DFT results

Crystal, Space group, Method, Atomic volume [Å3/atom], measured
Cs2NaAlBi2, Ibam, r²SCAN+rVV10, 38.5, -
monoclinic KPbB5O9, No. 14, r2SCAN, 12.1, -
orthorhombic La6Pd5Ag, No. 71, r2SCAN, 25.1, -
orthorhombic YSc2Ag, No. 71, r2SCAN, 24.6, -
triclinic C11H7ClN4O, No. 2, r²SCAN+rVV10, 10.5, "volume = 10.91 Å³/atom (120 K, diffraction)"
tetragonal Cr3PdPt12, No. 123, r2SCAN, 14.9, -
tetragonal CsGeIBr2, No. 123, r²SCAN+rVV10, 35.6, -
tetragonal BaCaBi, No. 129, r²SCAN+rVV10, 38.7, -